First-principles data

r²SCAN predicts that orthorhombic ordered Zr₀.₅Ti₂.₅S₄ (Cmmm) has an a of 7.003 Å, a lattice parameter b of 9.745 Å, a length of lattice vector c of 7.036 Å, a mass density of 4.061 g/cc, an average distance from each atom to its closest neighbor of 2.455 Å and a smallest first-neighbour distance of titanium of 2.430 Å.
PET-OMAD-S (machine-learned potential) predicts that tetragonal Ca₄Cu₈GaGeAs₆ (I4̄2m) has a min. optical phonon freq. at Γ (imag. as negative) of 47.66 cm⁻¹.
PBEsol+U predicts that tetragonal LuSbO₄ (I4₁/amd) (fixed LuVO₄ cell) has a computed minimum vertical band gap of 2.495 eV.
MACE-MPA-0 (machine-learned potential) gives rhombohedral SrMg₂Sb₂O₈ (R3̄) a heat of formation of -2.10 eV per atom.
r²SCAN predicts that trigonal SrMnSO₆ (P312) has a highest spin magnetic moment among all atomic sites of 2.594 Bohr magnetons and an orbital magnetic moment μL of the most magnetic species of -0.016 Bohr magnetons.
GGA-PBEsol predicts that In4NP2As (Pm) has a GH of 30.70 GPa, an E_Hill of 80.67 GPa, a VRH Poisson's ratio of 0.314, a Vickers hardness (empirical model) of 4.635 GPa, a vL (polycrystal) of 4.547 km s⁻¹ and a polycrystalline shear wave velocity of 2.368 km s⁻¹.
r²SCAN gives monoclinic Cd₆SnS₃Se₄ (Cm) (-2% (001) biaxial strain) a computed band gap of 0.00 eV.
vdW-DF-cx predicts that trigonal Ti₃S₅Te (P31m) has a mean atomic volume of 20.4 Å³ per atom.
r²SCAN predicts that orthorhombic Ba₂TiSTe₂Se (Immm) (fixed Ba₂ZrSTe₂Se cell) has a mean density of states in a window of roughly ±0.2 eV centred on EF of 0.199 states/eV per atom.
PET-OMat-S (machine-learned potential) gives cubic strontium hexaboride (Pm3̄m) (fixed CaB₆ cell) a bulk modulus B0 of 158 GPa.
r²SCAN+rVV10 gives orthorhombic MnSi₆ (Cmcm) a mean density of states in a window of roughly ±0.4 eV centred on EF of 0.350 states/eV per atom.
r²SCAN+D3(BJ) gives Xe (R-3m) (at 4 GPa) a computed minimum vertical band gap of 7.329 eV. In the lab, Xe (Fm-3m) at ambient pressure shows a band gap of 9.3 eV (exciton series limit in absorption and reflection).
r²SCAN predicts that orthorhombic Sc₂Ni₂Zn (Immm) has a mean density of states in a window of roughly ±0.2 eV centred on EF of 0.599 states/eV per atom.
LDA gives rhombohedral ordered In₀.₄Ga₀.₆As₀.₄Sb₀.₆ (R3m) (remark: doubtful: it includes the strain energy of another functional's geometry) a heat of formation of -0.14 eV per atom.
rVV10 gives monoclinic C₇H₆N₂ (P2₁) a mean atomic volume of 9.3 Å³ per atom. Experiment gives it a volume of 9.55 Å³/atom (110 K, diffraction).
r²SCAN gives tetragonal Cr₇Sn (I4/mmm) (remark: doubtful) a magnetic moment of 0.42 μB/atom.
SevenNet-l3i5 (machine-learned potential) gives tetragonal NbV₃ (P4/nmm) a heat of formation of 0.04 eV per atom.
LDA predicts that Se3S (C2) (C2 order with 0% unlike pairs) (remark: doubtful: it includes the strain energy of another functional's geometry) has an energy relative to the P1 ordering of -10.74 meV per atom.
r²SCAN predicts that PtS (P42/mmc) (-1.5% biaxial strain in the (001) plane) has a min. optical phonon freq. at Γ (imag. as negative) of 108.3 cm⁻¹.
PET-OMat-S (machine-learned potential) gives tetragonal MnCo₅Ga₂ (I4/mmm) a min. optical phonon freq. at Γ (imag. as negative) of 148.6 cm⁻¹.
LDA gives orthorhombic MgTa₂S₄ (Imm2) (pressure: 12 GPa) (remark: doubtful: the gap is so narrow that the bands may be crossed or inverted) a computed band gap of 0.10 eV.
HSE predicts that monoclinic Ag₂CuAu₉ (C2/m) has a mean density of states in a window of roughly ±0.4 eV centred on EF of 0.226 states/eV per atom.
LDA predicts that monoclinic C₂H₆N₄Se₂ (P2₁/c) (+1% (001) biaxial strain) has a direction-averaged hole mass mh (harmonic mean) of 1.371 m_e.
MS1 predicts that Sc3TlO (Pm-3m) has a mean density of states in a window of roughly ±0.2 eV centred on EF of 0.680 states/eV per atom.
MACE-MPA-0 (machine-learned potential) predicts that rhombohedral Ba₃Bi₂ (R3̄c) has a GH of 6.63 GPa, an E_Hill of 17.59 GPa, a C11 of 27.45 GPa, a C12 of 16.00 GPa, a C13 of 11.97 GPa and a C33 of 20.25 GPa.
MACE-MPA-0 (machine-learned potential) gives Sc5Ag4Zn (P4/mmm) a mean atomic volume of 20.1 Å³ per atom.
BEEF-vdW gives orthorhombic NiCu₃Ru₅ (Imm2) a mean density of states in a window of roughly ±0.2 eV centred on EF of 0.991 states/eV per atom.
PET-OMAD-S+D3(BJ) (machine-learned potential) predicts that triclinic BiSbS₄ (P1̄) has an energy relative to the Cm ordering of 3.578 meV per atom.
PBEsol+DMFT gives monoclinic MnIrZn₄ (C2/m) a largest screened d-shell local moment in the paramagnetic phase of 3.323 Bohr magnetons and a maximum equal-time d-shell moment of 3.475 Bohr magnetons.
GGA-PBEsol gives KAgO2 (Cmcm) a mean atomic volume of 18.7 Å³ per atom.
GGA-PBEsol gives tetragonal V₅MnSi₂ (P4̄m2) a mean atomic volume of 12.1 Å³ per atom.
GGA-PBEsol predicts that tetragonal KAlSiO₄ (I4̄) (biaxially strained by -1.5% in the (001) plane, cell otherwise fixed) has a computed minimum vertical band gap of 4.849 eV.